Simulation summary

We ran DFT-PBEsol on Y4HfTi3O14 (space group R-3m, #166) and found that its V/N is 12 Å^3/atom. As measured, AlPO4 (P3221) has a volume of 12.88 Å³/atom (298 K, diffraction). When beta-quartz-type AlPO4 is calculated with DFT-PBEsol, the V/N is 14 Å^3/atom. We ran LDA+SOC on Mn6NiAl (space group Pm-3, #200) and found that its average DOS within approximately ±0.2 eV of the Fermi level is 1.939 states/eV per atom, its largest single-site spin moment (m_max) is 2.268 μ_B and its maximum absolute local orbital moment is 0.049 μ_B. We ran r2SCAN+rVV10 on C5Cl3MnO5Sn (space group P21/c, #14) (biaxially strained by -2% in the (001) plane) and found that its calculated E_g is 3.9 eV. We ran r2SCAN+D3(BJ) on C18H14O2Se2 (space group P-1, #2) (at 1 GPa) (remark: without LO-TO splitting) and found that its highest phonon wavenumber at q = 0 (without LO–TO splitting) is 3196 cm^-1. We ran HSE06+D3 on CS2 (space group Pnma, #62) and found that its lowest optical phonon frequency at Γ (imaginary shown as negative) is 21.71 cm^-1. We ran DFT-PBEsol on MgSc2SnO6 (space group R3, #146) and found that its incompressibility is 166 GPa. We ran DFT-PBEsol on ScTi3Bi2P2 (space group P3m1, #156) and found that its elastic stiffness c33 is 152.6 GPa, its elastic stiffness c44 is 89.90 GPa, its polycrystalline Poisson's ratio ν (Hill average) is 0.324, its polycrystalline longitudinal elastic wave velocity v_l is 4.662 km s⁻¹, its transverse wave speed c_T in a polycrystalline solid is 2.379 km s⁻¹ and its Debye temperature from elastic wave velocities is 297.1 K.